orthorhombic La<sub>2</sub>CoPtGe<sub>4</sub> in Amm2
functional: HSE06
theoretical band gap: 0.00 eV

orthorhombic NiAuSn<sub>2</sub> in Pmmn, (0 1 0) surface plane, 9.0 Å thick film
functional: HSE03
theoretical band gap: 0.00 eV

rhombohedral CdZn<sub>3</sub>Se<sub>3</sub>Te in R3m
functional: SCAN0
theoretical band gap: 2.72 eV

Fe8Sn in I4/mmm, (001) surface, 5.3 Å film
functional: HSE06
theoretical band gap: 0.00 eV

triclinic BiSb<sub>2</sub>GaTe<sub>6</sub> in P1
functional: HSE12s
theoretical band gap: 0.56 eV

hexagonal MgZr<sub>6</sub>Bi<sub>2</sub> in P-62m, (10-10) surface plane, 13.5 Å thick film
functional: HSE06
theoretical band gap: 0.00 eV

hexagonal Cu<sub>3</sub>In in P6<sub>3</sub>/mmc
functional: TPSS
theoretical band gap: 0.00 eV

W7Ag in Cmmm
functional: PBEsol
theoretical band gap: 0.00 eV

orthorhombic ordered MgAs<sub>0.5</sub>Sb<sub>1.5</sub> in Cmc2<sub>1</sub>
functional: HSE12s
theoretical band gap: 0.35 eV

orthorhombic NiTi<sub>2</sub>O<sub>5</sub> in Cmcm, (0 0 1) surface plane, 4.9 Å thick film
functional: HSE06
theoretical band gap: 4.35 eV

tetragonal SrPd<sub>4</sub>Si<sub>2</sub> in P4<sub>2</sub>/mnm, (0 0 1) surface plane, 5.6 Å thick film
functional: HSE06
theoretical band gap: 0.00 eV

ScTi3 in Pmmn, (001) surface, 10.4 Å film
functional: HSE06
theoretical band gap: 0.00 eV

trigonal germanium phosphide (GeP) in P-3m1, two-dimensional structure, 2L
functional: HSE06+D3(BJ)
theoretical band gap: 1.00 eV
lab value: bulk GeP (C2/m): band gap = 0.9 eV

BaTiS4 in C2/c, (001) surface, 8.3 Å film
functional: HISS
theoretical band gap: 2.74 eV

rhombohedral VCo<sub>2</sub>Ni in R-3m
functional: PBEsol
theoretical band gap: 0.00 eV

orthorhombic sodium ozonide (NaO<sub>3</sub>) in Imm2, (0 1 0) surface plane, 13.5 Å thick film
functional: HSE03
theoretical band gap: 0.00 eV

monoclinic KCdFBr<sub>2</sub> in P2<sub>1</sub>/m
functional: PBEsol
theoretical band gap: 3.21 eV

triclinic Pd<sub>5</sub>Au<sub>4</sub>Ag<sub>2</sub> in P-1, (1 0 0) surface plane, 9.5 Å thick film
functional: HSE06
theoretical band gap: 0.00 eV

rhombohedral CsRb<sub>2</sub>Au<sub>3</sub>SbAs in R3m
functional: HSE06
theoretical band gap: 1.75 eV

tetragonal FePtCu<sub>2</sub> in P4mm, (1 1 0) surface plane, 5.7 Å thick film
functional: r2SCAN
theoretical band gap: 0.00 eV

monoclinic lutetium(III) oxide
functional: HSE06
theoretical band gap: 5.69 eV
lab value: Lu2O3 (Ia-3): band gap = 5.5 eV (optical edge)

ZrTiN2H2 in P4mm
functional: LDA
theoretical band gap: 0.00 eV

tetragonal BaPtZn<sub>3</sub> in I4mm, (1 0 0) surface plane, 6.6 Å thick film
functional: HSEsol+SOC
theoretical band gap: 0.00 eV

rhombohedral AlSiTe in R-3m, two-dimensional structure, layer count 1
functional: rVV10
theoretical band gap: 1.61 eV